Calculations on zinc blende SiGe ((001) plane strained biaxially by +1.5%, remaining dimensions unchanged) with SevenNet-0 (machine-learned potential) yield a strain-induced change in total energy of 5.180 meV atom⁻¹ and a mean in-plane stress σ<sub>∥</sub> (positive = tensile) of 2.448 GPa.

With DFT-PBE, we obtain for NiCo<sub>2</sub>Ir (P3m1, #156) (under uniaxial strain of +1% in the [1-100] direction, other dimensions fixed) a DOS within ~0.2 eV of E<sub>F</sub> of 1.318 states/eV per atom, a spin polarization near the Fermi level of -25.79 %, a highest spin moment of any atom of 1.750 μB, a strain-induced change in total energy of 1.405 meV atom⁻¹ and a uniaxial stress (tension positive) of 3.879 GPa.

With WC, we obtain for CdMnSSe (Cm) (+3.6% shear strain between [010] and [001]) a magnetic moment per atom of 0.00 μB per atom.

With MACE-MPA-0 (machine-learned potential), we obtain for Zr<sub>2</sub>GeSiO<sub>8</sub> (I-4, #82) an enthalpy of formation of -2.94 eV/atom.

With DFT-PBE, we obtain for AlGa<sub>2</sub>InO<sub>6</sub> (Cm, #8) (biaxially strained by +1.6% in the (001) plane) a volume per atom of 12.0 Å³ per atom.

With DFT-PBEsol, we obtain for Pb<sub>2</sub>CGe (P3m1, #156) (remark: doubtful) a DOS within ~0.2 eV of E<sub>F</sub> of 0.345 states/eV per atom and a Fermi-surface average of v<sub>F</sub> of 4.345 10⁵ m/s.

Calculations on zinc blende germanium carbide with DFT-PBEsol yield a volume per atom of 11.9 Å³ per atom.

With DFT-PBE, we obtain for cubic perovskite barium zirconate (biaxially strained by -1% in the (110) plane) a strain-induced change in total energy of 2.917 meV atom⁻¹ and a mean in-plane stress σ<sub>∥</sub> (positive = tensile) of -3.096 GPa.

Calculations on wurtzite gallium nitride (biaxially strained by +0.8% in the (11-20) plane) with DFT-PBEsol yield a volume per atom of 11.5 Å³ per atom. When unstrained GaN (P63mc) is measured, the volume is 11.52 Å³/atom (diffraction).

With LAK, we obtain for FeCo (P-6m2, #187) (remark: doubtful) a DOS within ~0.2 eV of E<sub>F</sub> of 1.753 states/eV per atom and a Fermi-surface average of v<sub>F</sub> of 2.497 10⁵ m/s.

Calculations on Ta<sub>2</sub>LiRbO<sub>6</sub> (Pmm2, #25) with DFT-PBE (remark: doubtful) yield a hole eff. mass (directional harmonic avg.) of 1.812 m₀.

With HSE06@PBE, we obtain for Hf<sub>2</sub>BiKO<sub>6</sub> (Amm2, #38) (initial space group Amm2) a calculated band gap of 5.10 eV.

With LAK, we obtain for cubic lanthanum aluminate (Pm-3m, #221) (biaxially strained by +4.5% in the (111) plane) an electron effective mass of 0.59 m₀.

Calculations on WTeO6 (P21) with DFT-PBE yield a hole eff. mass (directional harmonic avg.) of 1.397 m₀.

Calculations on titanium(III) oxychloride (Pmmn, #59) with rVV10 yield a volume per atom of 16.4 Å³ per atom. Experimentally, it has a volume of 17.14 Å³/atom (diffraction).

Calculations on KNaVO3 (C2/c) with DFT-r2SCAN yield a highest spin moment of any atom of 1.010 μB.